DFT results

Au₂Sc₂O₃Se₃ in C2, under uniaxial strain of +0.5% in the [100] direction by GGA-PBEsol → V/N 17.6 Å³ per atom
VTa₄CN₄ in Cm, under uniaxial strain of -1.5% in the [001] direction by PET-MAD-S 1.6 (machine-learned potential) → V/N 10.4 Å³ per atom
Cd₃Pb₅O₈ (cadmium lead oxide) in Imm2 by HSE06@PBE → theoretical Eg (direct) 2.347 eV
Sc₃Ga₂AlN₆ (scandium gallium aluminum nitride) in P3m1, -1.5% (0001) biaxial strain by HSE → theoretical Eg (direct) 3.809 eV
BiSb₃Se₃Te₃ in R3m, -2.25% (001) biaxial strain by r2SCAN+D3(BJ) → V/N 29.6 Å³ per atom
AlSi₂TaO₈ in I-4m2 by revTPSS → mh* (harmonic average over directions) 1.931 m₀
YScInN₃ (yttrium scandium indium nitride) in P3m1 by SevenNet-l3i5 (machine-learned potential) → modulus of rigidity (Hill average) 88.57 GPa, E_VRH 228.3 GPa, elastic modulus C11 319.5 GPa, elastic modulus C12 128.8 GPa, elastic modulus C13 106.4 GPa, elastic modulus C33 300.4 GPa
Cu-Co-Ni compound CuCo₂Ni in I4/mmm by EAM (force field) (remark: without LO-TO splitting) → maximum zone-center phonon frequency (no LO-TO splitting) 310 1/cm
Sn₃STe₂ in P3m1, P3m1-type order, 17% pairs of dissimilar atoms by r²SCAN (remark: doubtful: it includes the strain energy of another functional's geometry) → energy difference ΔE with respect to the P-3m1 arrangement having 33% dissimilar-atom pairs 0.398 meV atom⁻¹
Fe-Co-Ni compound FeCo₂Ni₄ in R-3m by PW91 → magnetization M 1.17 Bohr magnetons per atom
BaWO₃ (barium tungsten oxide) in Pm-3m by PET-OMat-S (machine-learned potential) → polycrystalline longitudinal sound velocity 5.229 km/s, vt (polycrystal) 2.745 km/s, elastic-constant Debye temperature TD 374.3 K
Ir by GGA-PBE → density of electronic states g(E) within roughly 0.2 eV on either side of the Fermi level 0.952 states/eV per atom, Fermi velocity averaged over the Fermi surface 7.671 10⁵ m/s, modulus of rigidity (Hill average) 221.4 GPa, E_VRH 548.8 GPa, elastic modulus C11 585.5 GPa, elastic modulus C12 233.3 GPa [observed: shear modulus 214 GPa, Young's modulus 524 GPa (bulk value), C11 600 GPa (fcc, 298 K, adiabatic), C12 242 GPa (single crystal, 300 K)]
LaZn₃Si₂ (lanthanum zinc silicide) in P6/mmm, initial structure: P63/mcm by GGA-PBEsol → enthalpy of formation -0.21 eV/atom
Ba₂ZrTiO₆ (barium zirconium titanium oxide) in Amm2, -2% (100) biaxial strain by GGA-PBE → theoretical Eg (direct) 2.978 eV
Hf-Mn compound HfMn in Pm-3m by GGA-PBEsol → density of electronic states g(E) within roughly 0.2 eV on either side of the Fermi level 1.174 states/eV per atom, Fermi velocity averaged over the Fermi surface 3.639 10⁵ m/s, spin polarisation in the vicinity of the Fermi level -68.11 %, modulus of rigidity (Hill average) 70.42 GPa, E_VRH 185.6 GPa, elastic modulus C11 296.9 GPa
CoSi in P63/mmc by SCAN (remark: doubtful: it includes the strain energy of another functional's geometry) → total-energy difference E − E_P213 283.6 meV atom⁻¹
Ba₄HfO₆ (barium hafnium oxide) in R-3c, -0.5% (0001) biaxial strain by PET-OMat-S+D3(BJ) (machine-learned potential) → V/N 18.3 Å³ per atom
AgSbI₄ in P3m1 by PBE+D3(BJ) → enthalpy of formation -0.40 eV/atom
delta′-NbN in P6₃/mmc by MS2 → enthalpy of formation -1.24 eV/atom [observed: NbN (phase not stated): formation enthalpy -59 kcal/mol (298 K)]
MgZnO₂ (magnesium zinc oxide) in R3m by GGA-PBE → theoretical band gap 1.53 eV [observed: Mg0.5Zn0.5O (alloy): band gap 4.5 eV (film, metastable solid solution)]
Al₂AsSb in P3m1, +2% (0001) biaxial strain by HSE06@PBE → theoretical Eg (direct) 0.752 eV
Hf4Zr2CP5 in Cm by GGA-PBE → enthalpy of formation -1.27 eV/atom
Hf₄TaC₅ (hafnium tantalum carbide) in I4/mmm by MS2 (remark: doubtful: it includes the strain energy of another functional's geometry) → enthalpy of formation -0.93 eV/atom
Mo-Nb-Co compound MoNbCo₆ in P4/mmm by GGA-PBEsol → density of electronic states g(E) within roughly 0.2 eV on either side of the Fermi level 0.983 states/eV per atom
TaRuIrCo in Pmmm by PET-OMat-S (machine-learned potential) → V/N 14.0 Å³ per atom
Zr4SiO10 in R-3m by SevenNet-l3i5 (machine-learned potential) → elastic modulus C44 142.6 GPa, Poisson's ratio from the Hill-averaged bulk and shear moduli 0.394, polycrystalline longitudinal sound velocity 7.326 km/s, vt (polycrystal) 3.063 km/s, elastic-constant Debye temperature TD 467.6 K
Ta2VC3 in C2/c, +2.25% shear strain between [100] and [010] by DFT-LDA → density of electronic states g(E) within roughly 0.4 eV on either side of the Fermi level 0.443 states/eV per atom
trigonal Te by DFT-LDA → lowest optical phonon frequency at Γ (imaginary shown as negative) 79.87 1/cm
Th-Al compound ThAl in Cmcm by GGA-PBEsol → lowest optical phonon frequency at Γ (imaginary shown as negative) 79.97 1/cm
BiFeO₃ (bismuth iron oxide) in R3c, -1% (10-10) biaxial strain by HSEsol → maximum site-projected spin moment 3.952 Bohr magnetons [observed: unstrained BiFeO3 (R3c): ordered moment 3.75 μB (for Fe)]
wurtzite InSb by AM05 (remark: doubtful) → modulus of rigidity (Hill average) 19.35 GPa, E_VRH 50.23 GPa, elastic modulus C11 69.27 GPa, elastic modulus C12 33.15 GPa, elastic modulus C13 21.63 GPa, elastic modulus C33 81.57 GPa [observed: InSb (F-43m): shear modulus 22.1 GPa (isotropic average of measured elastic constants); InSb (zincblende, F-43m): Young's modulus 61.9 GPa (isotropic polycrystal average)]
CsRbSnF₆ (cesium rubidium tin fluoride) in P3m1, +1% (10-10) biaxial strain by GLLB-SC → mh* (harmonic average over directions) 2.194 m₀